Calculated properties

Compound & Symmetry & Case & Method & Remark & Result & measured \\
\hline
Cu & Fm-3m & +1% biaxial strain in the (001) plane & GGA-PBEsol & - & volume 11.4 A^3/atom & unstrained Cu (Fm-3m): volume 11.58 Å³/atom (diffraction) \\
HfN$_{3}$Zr$_{2}$ & P-3m1, #164 & - & PET-OMAD-S (machine-learned potential) & - & formation enthalpy -1.97 eV per atom & - \\
Ge$_{2}$PbS$_{3}$ & P-3m1, #164 & - & GGA-PBE & - & lowest optical phonon frequency at Γ (imaginary shown as negative) -102.5 cm-1 & - \\
carbon dioxide & P2$_{1}$3, #198 & - & r2SCAN+D3(BJ) & - & calculated smallest valence-to-conduction band gap at the same k-point 4.659 eV & - \\
copper gallium oxide & R3m, #160 & - & revPBE & - & DOS within ~0.2 eV of E$_{F}$ 0.342 states/eV per atom; average electron speed at the Fermi level 1.832 10⁵ m/s & - \\
Li$_{2}$O$_{6}$SnW & P4/m, #83 & - & GGA-PBE & doubtful & harmonic mean of the directional hole effective masses 1.772 m0 & - \\
N$_{3}$Nb$_{2}$Ta & P-6m2, #187 & - & PET-OMAD-S (machine-learned potential) & - & formation enthalpy -1.35 eV per atom & - \\
AuLa & Cmcm, #63 & +0.5% (001) biaxial strain & PET-OMat-S (machine-learned potential) & without LO-TO splitting & highest-frequency Γ mode without LO–TO splitting 109 cm-1 & - \\
Mo$_{5}$N$_{6}$W & C2/m, #12 & uniaxial [010] strain of -1% & GGA-PBEsol & - & lattice parameter a 14.76 Å; b 2.799 Å; lattice parameter c 5.670 Å; D$_{calc}$ 10.60 g cm⁻³; average nearest-neighbor distance ⟨d$_{NN}$⟩ 2.151 Å; minimum distance from W to its nearest neighbors 2.146 Å & - \\
In$_{3}$O$_{6}$Sc & R32, #155 & R32 ordering, 38% unlike pairs & SevenNet-l3i5+D3(BJ) (machine-learned potential) & - & volume 12.7 A^3/atom & - \\
Hf$_{10}$Sb$_{5}$V & I422, #97 & - & GGA-PBE & - & largest on-site spin moment 0.000 μB & - \\
Ga2Al2Sb3As & R3m & - & GGA-PBE & - & lowest optical phonon frequency at Γ (imaginary shown as negative) 38.94 cm-1 & - \\
monoclinic HfO2 & P21/c & -3% uniaxial strain along [001], other dimensions held & GGA-PBEsol & - & electron effective mass 1.35 m0 & - \\
As$_{2}$CoFe & Pmn2$_{1}$, #31 & -2.4% (001) biaxial strain & PET-OMAD-S (machine-learned potential) & - & volume 12.6 A^3/atom & - \\
ZnNi2O4 & Fd-3m & - & GGA-PBE & doubtful: the average over energy may be far from the value at the Fermi level itself, and can even change the other way & spin polarisation of the electronic states near the Fermi level 88.93 % & - \\
NbW3Se8 & - & sheet & GGA-PBEsol & - & average nearest-neighbor distance ⟨d$_{NN}$⟩ 2.531 Å; thickness between the outermost atoms 3.391 Å; lattice parameter a 3.307 Å; b 11.47 Å; mean bond length between the Se site and its 3 nearest neighbours 2.539 Å & - \\
CdSeTeZn & P3m1, #156 & -1% (0001) biaxial strain & r²SCAN & - & calculated band gap 0.32 eV & - \\
C$_{2}$SiTi & P3m1, #156 & - & PET-OMat-S+D3(BJ) (machine-learned potential) & - & Hill-averaged shear modulus G$_{H}$ 61.61 GPa; Young's modulus (Voigt–Reuss–Hill average) 166.2 GPa; elastic constant C$_{11}$ 334.8 GPa; elastic constant C$_{12}$ 112.0 GPa; elastic constant C$_{13}$ 97.22 GPa; elastic constant C$_{33}$ 363.8 GPa & - \\
C$_{2}$N$_{3}$Zr$_{5}$ & R-3m, #166 & - & PET-OMAD-S (machine-learned potential) & - & volume 12.2 A^3/atom & - \\
WMo2ReS8 & Pmm2 & - & optB88-vdW & - & formation enthalpy -0.92 eV per atom & - \\
HfZrO4 & P-4m2 & +3% biaxial strain in the (100) plane & r²SCAN & - & lowest optical phonon frequency at Γ (imaginary shown as negative) -96.83 cm-1; average high-frequency dielectric constant 4.830; long-wavelength index of refraction (isotropic average) 2.198 & - \\
C$_{7}$Si$_{6}$Ti & R3m, #160 & uniaxial [0001] strain of +0.75% & GGA-PBEsol & - & mean ε$_{trans}$ -0.095 % & - \\
Mg2CdZn2O5 & Imm2 & - & r2SCAN+D3(BJ)-ATM & - & formation enthalpy -2.02 eV per atom & - \\
BP$_{2}$Sb & R3m, #160 & external pressure of 4.5 GPa & AM05 & - & electronic density of states at the Fermi level N(E$_{F}$) 0.242 states/eV per atom; average electron speed at the Fermi level 13.11 10⁵ m/s & - \\